First-principles data

MgZnO2 (P4/nmm), +1.5% uniaxial strain along [100] / DFT-r2SCAN / energy relative to the unstrained cell: 1.689 meV/atom / uniaxial stress, positive in tension: 3.855 GPa
Rb2KTeF (P4/mmm) / N12-SX / calculated band gap: 3.07 eV
hexagonal HgO, +2.4% strain along the [0001] axis, no transverse cell relaxation / B3PW91 / calculated smallest direct gap: 3.183 eV
scandium bismuth oxide ScBiO3 (Cc), (100) in-plane biaxial strain of +1.5% / DFT-r2SCAN / lowest optical phonon at the zone centre (negative if imaginary): 51.24 cm⁻¹ / mean electronic relative permittivity: 5.183 / long-wavelength refractive index (mean over directions): 2.277
InMgNO (Pmc2_1) / r2SCAN+rVV10 (remark: doubtful: it includes the strain energy of another functional's geometry) / formation energy: -1.34 eV per atom
ordered Sr0.5Ba0.5O2 (C2/m) / DFT-r2SCAN / density: 5.243 g/cm³ / mean distance to the nearest neighbour: 1.868 Å / lattice constant a: 7.742 Å / lattice constant b: 3.655 Å / lattice constant c: 7.370 Å / β of the conventional cell: 118.6 °
Ga5P2AsSb2 (R3m) / DFT-r2SCAN / formation energy: -0.32 eV per atom
potassium dysprosium telluride KDyTe2 (R-3m) / BEEF-vdW / net magnetic moment: 1.21 μB per atom
MgInZr8Cu2 (I4/mmm) / r2SCAN-L / formation energy: -0.14 eV per atom
lithium silver hafnium selenide LiAg3HfSe4 (P-43m) / LDA+U / lowest optical phonon at the zone centre (negative if imaginary): 36.38 cm⁻¹ / mean electronic relative permittivity: 6.640 / long-wavelength refractive index (mean over directions): 2.577 / birefringence (extraordinary less ordinary index): 0.000
magnesium zirconium nitride Mg2ZrN2 (P-3m1), -3% strain along the [0001] axis, no transverse cell relaxation / DFT-r2SCAN (remark: without LO-TO splitting) / highest zone-center phonon frequency: 498 cm⁻¹
Ba2YAg5S6 (C2/m), +1% biaxial strain in the (010) plane / DFT-PBEsol / lattice constant a: 13.84 Å / lattice constant b: 4.101 Å / lattice constant c: 11.07 Å / density: 5.806 g/cm³ / mean distance to the nearest neighbour: 2.602 Å / shortest distance from S to its first shell of neighbours: 2.380 Å [experiment: Ba2YAg5S6 (C2/m): a = 14.02, b = 4.18, c = 11.28 Å (295 K, Weissenberg X-ray photography, on the paper's own axes)]